With DFT (r2SCAN), we obtain for MnCrB4 [P6/mmm] (remark: doubtful) a cell volume per atom of 7.9 Å³ per atom. With DFT-PBEsol, we obtain for Pb₂HfSnO₆ [P4/mmm] a cell volume per atom of 13.7 Å³ per atom. With BLYP+D3(BJ), we obtain for selenium (Se) [R-3m] (at 8 GPa) a cell volume per atom of 21.7 Å³ per atom. Measurements on Se (P21/c) at ambient pressure find a volume of 30.13 Å³/atom (diffraction). With DFT-PBEsol, we obtain for CdZn₇O₈ [P3m1] a cell volume per atom of 12.3 Å³ per atom. With HSE06+D3(BJ), we obtain for simple cubic arsenic a cell volume per atom of 18.5 Å³ per atom. Experiment gives As (R-3m) a volume of 21.53 Å³/atom (diffraction). Calculations on CdPbAs₂ [I-42d] with r²SCAN+rVV10+SOC yield a cell volume per atom of 29.4 Å³ per atom. Calculations on MgTiIrAl [F-43m] with PET-OMat-S (machine-learned potential) yield a cell volume per atom of 15.3 Å³ per atom. Calculations on AgCo₃CuAl₃ [P4mm] with DFT (r2SCAN) yield a cell volume per atom of 13.1 Å³ per atom.